## NiPdSi₂(011) surface (No. 11), spin polarization neglected
r2SCAN results
E_surf: 1.42 J m-2

## tetragonal WO₃ (No. 130)
r2SCAN+U results
average volume per atom: 13.5 Å3/atom
observed: volume 13.74 Å³/atom (diffraction)

## Ba7Ru8O32 (P-4)
r2SCAN results
remark: with most of the surface rearranged
equilibrium crystal shape (ECS) flatness: 1.23
area-averaged γ of the equilibrium crystal shape (ECS): 0.38 J m-2
formation energy of a 5 nm nanoparticle: -1.627 eV per atom
sphericity of the equilibrium crystal shape: 0.92

## Sr₉Lu₃ScGa₂O₁₈ (No. 165)
HSE06 results
bandgap calculated with spin–orbit coupling (SOC): 5.00 eV

## TiGeSe3 (Fddd), (111) surface
r2SCAN results
r2SCAN energy change on adsorption of H₂O without dissociation: -0.66 eV

## InGeF₇ (No. 2)
r2SCAN results
shear modulus: 39 GPa
Young's modulus (Y): 94 GPa

## ScTi2Ni4Pd5 (P4/mmm)
r2SCAN results
shear modulus: 85 GPa
Young's modulus (Y): 222 GPa

## CsTlZnB2O5 (P21/c)
r2SCAN results
net spin moment: 0.00 μB per atom

## CsPt₅SnTe₂ (No. 51)
r2SCAN results
remark: with spin-orbit coupling
energy above the convex hull of competing phases: 86 meV atom⁻¹

## La₇YBi₇IO₃₂ (No. 1)
r2SCAN results
ΔE_f: -2.11 eV per atom

## CaLaN₃(210) surface (No. 109)
r2SCAN results
E_surf: 0.84 J m-2

## V₆Ni₂₀ZnGa (No. 11)
r2SCAN results
ρ_calc: 8.70 g/cc
energy above the convex hull of competing phases: 29 meV atom⁻¹
cohesive energy: 4.69 eV per atom
electronic density of states at the Fermi level N(E_F): 0.57 per eV per atom